First-principles data

| Crystal | Space group | lab value | Theory | Remark | Formation enthalpy [eV per atom] |
|---|---|---|---|---|---|
| Ag2HSeI | P2_1/m, #11 | - | DFT (LDA) | doubtful: it includes the strain energy of another functional's geometry | -0.1 |
| wurtz-stannite copper zinc silicon sulfide | - | - | r2SCAN+rVV10+SOC | doubtful: it includes the strain energy of another functional's geometry | -0.7 |
| Ca3SrNb2O9 | P-3m1, #164 | - | DFT-HSE06 | - | -2.9 |
| LuSeO3F | P2_1/m, #11 | - | DFT-PBEsol | - | -2.4 |
| RhPtAl2 | Fm-3m, #225 | - | WC | doubtful: it includes the strain energy of another functional's geometry | -1.0 |
| NbPdSi | P6_3/mmc, #194 | - | rSCAN | - | -0.5 |
| TiSi2S6 | P-31m | - | DFT-HSE06 | - | -0.7 |
| Cu4AgAl5 | P4/mmm, #123 | - | PET-OMat-S (machine-learned potential) | - | -0.1 |
| KNaMg2Sn4O10F2 | C2/m, #12 | - | SevenNet-l3i5 (machine-learned potential) | - | -1.9 |
| Al4N3P | Pm, #6 | - | DFT (LDA) | doubtful: it includes the strain energy of another functional's geometry | -1.3 |
| ScZr2Ga6 | P6/mmm | - | LAK | doubtful: it includes the strain energy of another functional's geometry | -0.5 |
| K2Li2SeS | Imma, #74 | - | LAK | doubtful: it includes the strain energy of another functional's geometry | -1.4 |
| Al3AsSb2 | I-4m2 | - | TPSS | - | -0.2 |
| La2Zn2AsSbO2 | P4mm, #99 | - | DFT-HSE06 | - | -1.9 |
| Ag2CuSbTe4 | I-42m, #121 | - | PBEsol+D3(BJ) | doubtful: it includes the strain energy of another functional's geometry | 0.2 |
| Al4BSb5 | R3m, #160 | - | optB86b-vdW | doubtful: it includes the strain energy of another functional's geometry | 0.1 |
| Sr3GaO | Pm-3m | - | SevenNet-l3i5 (machine-learned potential) | - | -1.3 |
| Al4N2PAs | Cm, #8 | - | PET-OMat-S (machine-learned potential) | - | -0.6 |
| Ru3AgNi2 | P3m1, #156 | - | DFT-HSE06 | doubtful | 0.1 |
| LiYAl4 | P-3m1, #164 | - | PET-OMat-S (machine-learned potential) | - | -0.3 |
| ScGe2InSe5 | P3m1, #156 | - | DFT-HSE06 | doubtful: it includes the strain energy of another functional's geometry | -0.7 |
| TaNiCo3Cu | R3m, #160 | - | r2SCAN+rVV10 | - | 0.0 |
| Pt2CuAl6 | P-3m1, #164 | - | DFT-r2SCAN | - | -0.7 |
| Ti2N (dititanium nitride) | R-3m, #166 | Ti2N (P42/mnm): formation enthalpy -397.4 kJ/mol (handbook value quoted as experimental) | RPA@r2SCAN | - | -1.2 |